Calculated properties

1. rhombohedral PbSb2Si (space group R3m): PBE+D3(BJ) (remark: without LO-TO splitting) highest phonon wavenumber at q = 0 (without LO–TO splitting) 368 1/cm
2. K2CuAs (space group Cmcm), -1.5% biaxial strain in the (001) plane: PET-OMAD-S (machine-learned potential) (remark: without LO-TO splitting) highest phonon wavenumber at q = 0 (without LO–TO splitting) 279 1/cm
3. rhombohedral Cd5Hg2S6Te (space group R3m): PBE+D3 (remark: without LO-TO splitting) highest phonon wavenumber at q = 0 (without LO–TO splitting) 292 1/cm
4. tetragonal C3Si2Ti (space group I-4m2), (001) plane strained biaxially by +2%, remaining dimensions unchanged: DFT-PBE (remark: without LO-TO splitting) highest phonon wavenumber at q = 0 (without LO–TO splitting) 771 1/cm
5. hexagonal ordered Ta0.5Nb0.5C (space group P-6m2): PET-MAD-S 1.6 (machine-learned potential) (remark: without LO-TO splitting) highest phonon wavenumber at q = 0 (without LO–TO splitting) 694 1/cm
6. MoS2 (molybdenum(IV) sulfide), two-dimensional (2D) nanosheet, under an in-plane biaxial strain of +1.5%: non-SCC DFTB+LJ (tight binding) (remark: without LO-TO splitting) highest phonon wavenumber at q = 0 (without LO–TO splitting) 713 1/cm
7. NaMg4LaAs4 (space group P2/m): DFT-PBEsol (remark: without LO-TO splitting) highest phonon wavenumber at q = 0 (without LO–TO splitting) 298 1/cm
8. 1T-hafnium(IV) sulfide, (0001) in-plane biaxial strain of -3%: PET-MAD-S 1.6+D3(BJ) (machine-learned potential) (remark: without LO-TO splitting) highest phonon wavenumber at q = 0 (without LO–TO splitting) 337 1/cm; vs measured: unstrained HfS2 (P-3m1): highest zone-centre phonon = 336 cm⁻¹ (single crystal, Raman scattering)